DFT results

[HSE] CaRu2GeP [Fmm2]: calculated band-gap energy = 0.00 eV
[DFT-LDA] Y2Rh3Ge [R-3m]: calculated band-gap energy = 0.00 eV
[HSE] CaIrO3-type magnesium metagermanate, +2% (010) biaxial strain, out-of-plane dimension fixed: calculated band-gap energy = 4.27 eV [lab value: unstrained MgGeO3 (Pbca): optical gap = 5.68 eV (polycrystal, 295 K, diffuse reflectance)]
[HSE] SrCuPtSn2 [I-4m2]: calculated band-gap energy = 0.00 eV
[DFT-LDA] ZnRh2NiC [P4/mmm]: calculated band-gap energy = 0.00 eV
[mBEEF] Mg2Nb2Ti [I4/mmm], fixed Mg2Hf2Ti cell: calculated band-gap energy = 0.00 eV
[B1WC] Mg2Cd5Se2Te5 [R3m]: calculated band-gap energy = 1.29 eV
[r2SCANh] rutile tin dioxide [P4_2/mnm], +1.2% uniaxial strain parallel to [001]: calculated band-gap energy = 2.54 eV [lab value: unstrained SnO2 (P42/mnm): band gap = 3.6 eV (bulk)]
[r2SCAN50] zincblende cadmium sulphide, +0.5% uniaxial strain parallel to [001]: calculated band-gap energy = 4.58 eV [lab value: unstrained CdS (zincblende, F-43m): band gap = 2.4 eV (300 K, direct)]
[HSE] Sr4SnS5 [I4/mmm]: calculated band-gap energy = 1.21 eV
[HSE] La4S2TeSeH4 [C2/m], +0.75% biaxial strain in the (010) plane: calculated band-gap energy = 2.77 eV
[HSE] WPt2Cu [P4/mmm]: calculated band-gap energy = 0.00 eV